DFT results

* LiAg7O4 (C2/m): SevenNet-l3i5+D3(BJ) (machine-learned potential) (remark: doubtful: it relaxed to a cell whose proportions differ from the given one's by over 8%; without LO-TO splitting) highest zone-center phonon frequency 887 cm-1
* WSn3S7Se, free-standing 2D crystal: HSE03 calculated band gap 0.00 eV
* PbSnHfNbO6 (F-43m): PBEsol volume 13.4 Å³/atom
* cubic barium stannate: HSE06@PBE calculated band gap 2.51 eV; vs measured: band gap 3.1 eV (perovskite)
* ordered Ta0.5Nb0.5O2 (Cmmm): PBE lattice constant a 7.036 Å, lattice constant b 7.042 Å, lattice constant c 2.906 Å, density 7.792 g/cm³, mean distance to the nearest neighbour 2.029 Å
* ordered Ga0.5Al0.5P0.25As0.75 (Cm), +1% strain applied along the [100] axis: PBEsol lattice constant a 13.30 Å, lattice constant b 3.969 Å, lattice constant c 6.858 Å, density 4.189 g/cm³, mean distance to the nearest neighbour 2.414 Å, shortest distance from P to its first shell of neighbours 2.380 Å
* Co3Ag (Pmmm), under biaxial strain of -3% in the (001) plane: PBEsol lattice constant a 2.520 Å, lattice constant b 3.358 Å, lattice constant c 5.606 Å, density 9.966 g/cm³, mean distance to the nearest neighbour 2.402 Å, shortest distance from Ag to its first shell of neighbours 2.520 Å
* trigonal potassium hexafluorogermanate, +1% strain applied along the [0001] axis: PBEsol volume 14.3 Å³/atom; vs measured: unstrained K2GeF6 (P-3m1): volume 14.13 Å³/atom (diffraction)
* LiInHf2O6 (R3), +2% strain applied along the [0001] axis: PBE0@PBE calculated band gap 6.48 eV
* ZrSSe (P-3m1), under 2 GPa: rev-vdW-DF2 bulk modulus 49 GPa
* SnGe2Si5 (P3m1), at 2 GPa: PET-OMat-S (machine-learned potential) volume 22.2 Å³/atom
* zinc-blende Sn0.5Ge0.5: GFN1-xTB (tight binding) volume 28.3 Å³/atom
* ordered In0.2Ga0.2Al0.6P (Imm2): PBE+D4 volume 21.3 Å³/atom
* ordered Ge0.25Si0.75 (P3m1), under biaxial strain of +2% in the (10-10) plane: LDA (remark: doubtful: the gap is so narrow that the bands may be crossed or inverted) calculated smallest direct gap 0.508 eV
* ScAlO3 (R32), +0.75% biaxial strain in the (11-20) plane: PBEsol strain normal to the (11-20) plane -0.585 %
* MgZrOs2C4 (P4mm), under biaxial strain of +2% in the (110) plane: PBE density of states within about 0.2 eV of the Fermi level 0.506 states/eV per atom, energy relative to the unstrained cell 8.110 meV/atom, mean in-plane stress, positive in tension 5.063 GPa
* ordered Si0.5Ge0.25Sn0.25 (P3m1), under biaxial strain of +3% in the (0001) plane: PET-OMAD-S (machine-learned potential) volume 25.1 Å³/atom
* InGaAlN3 (Cm), -2.4% strain applied along the [100] axis: PET-MAD-S 1.6 (machine-learned potential) energy relative to the unstrained cell 5.857 meV/atom, uniaxial stress, positive in tension -6.291 GPa
* NiAs-type TiAs (P63/mmc), +1.6% biaxial strain in the (0001) plane: MS2 density of states within about 0.2 eV of the Fermi level 0.739 states/eV per atom, mean Fermi velocity 3.161 10⁵ m/s, energy relative to the unstrained cell 4.009 meV/atom, mean in-plane stress, positive in tension 2.270 GPa
* InGa2AsSb2 (I-4m2), +0.5% strain applied along the [100] axis: r2SCAN (remark: doubtful: the gap is so narrow that the bands may be crossed or inverted) calculated smallest direct gap 0.043 eV
* Ge2As2Te5 (P-3m1), under biaxial strain of -0.8% in the (0001) plane: LDA energy relative to the unstrained cell 1.190 meV/atom, mean in-plane stress, positive in tension -0.828 GPa
* Ga5Al2PAs6 (R3m): SevenNet-0 (machine-learned potential) elastic constant C44 26.36 GPa, Poisson's ratio (Hill average) 0.303, Vickers hardness (empirical estimate) 4.404 GPa, longitudinal speed of sound in a polycrystal 4.783 km/s, transverse speed of sound in a polycrystal 2.544 km/s, elastic Debye temperature 296.6 K
* HfVO4 (I-4m2), under biaxial strain of -1% in the (001) plane: PBE strain normal to the (001) plane 1.409 %
* gallium nitride, free-standing 2D crystal: HSE06@PBE ionization energy 6.19 eV
* Sc2Ge2Te5 (P-3m1), -3.6% strain along the [0001] axis, no transverse cell relaxation: rev-vdW-DF2 (remark: doubtful) mean electron effective mass 0.42 m_e
* MnBiSbTe4, free-standing 2D crystal: WC electron affinity 4.08 eV
* ordered GaAs0.75P0.25 (P-43m): HSE06 calculated band gap 1.72 eV; vs measured: GaAs0.75P0.25 (alloy, F-43m): band gap 1.72 eV (film, photoluminescence)
* MgCo3O4 (P2/m): PET-OMat-S (machine-learned potential) (remark: doubtful) volume 9.8 Å³/atom
* CuZnO2 (P3m1), sheared by +1.12% between the [1-100] and [0001] axes: r²SCAN+D4 density of states within about 0.4 eV of the Fermi level 0.684 states/eV per atom
* Cu3S2Se (P-6m2), -2.4% strain applied along the [0001] axis: PBEsol (remark: doubtful) uniaxial stress, positive in tension -3.981 GPa
* PtNi3GeSi3 (Pm), +1% strain applied along the [100] axis: PBEsol density of states within about 0.2 eV of the Fermi level 0.310 states/eV per atom, energy relative to the unstrained cell 0.631 meV/atom, uniaxial stress, positive in tension 1.395 GPa
* Cd5PbSe6 (P-3m1): PBEsol volume 23.1 Å³/atom